CuAgO₃ (P2), 2/2 SL
functional: MACE-MPA-0+D3(BJ) (machine-learned potential)
average volume per atom: 11 A^3/atom

PdPtAuZn (P4/mmm), 2/2 SL
functional: DFT-HSE06
average volume per atom: 15 A^3/atom

Ba2OTe (P4/nmm)
functional: GAM
average volume per atom: 34 A^3/atom
observed: volume = 31.49 Å³/atom (200 K, diffraction)

Hf₃Nb₃Sn₂ (R32), 1/1 SL
functional: HSEsol
average volume per atom: 20 A^3/atom

FeCo₂Ir₂ZnGa₂ (P4/mmm), 2/2 SL
functional: DFT-PBEsol
average volume per atom: 12 A^3/atom

BaZnBiH (P3m1)
functional: DFT-r2SCAN
average volume per atom: 25 A^3/atom

Cs₂MnCdBr₆ (P6̄m2), 2/2 SL
functional: r²SCAN+rVV10
remark: not the ground state
average volume per atom: 33 A^3/atom

Ba3SrCa4Sn2Si2 (Pm), 1 + 1 superlattice
functional: DFT-PBEsol
average volume per atom: 34 A^3/atom

ordered NaSr₀.₅Ca₀.₅Sb (P4̄m2), 1/1 SL
functional: WC
average volume per atom: 34 A^3/atom

Mn₃Fe₃Co₂ (Pmm2), 1/1 SL
functional: DFT-HSE06
average volume per atom: 10 A^3/atom

ordered MgSi₀.₅Ge₀.₅O₃ (Amm2), 2/2 SL
functional: DFT-PBEsol
average volume per atom: 9 A^3/atom

L12 CrPt₃ (Pm3̄m)
functional: PET-OMat-S (machine-learned potential)
average volume per atom: 15 A^3/atom
observed: volume = 14.52 Å³/atom (diffraction)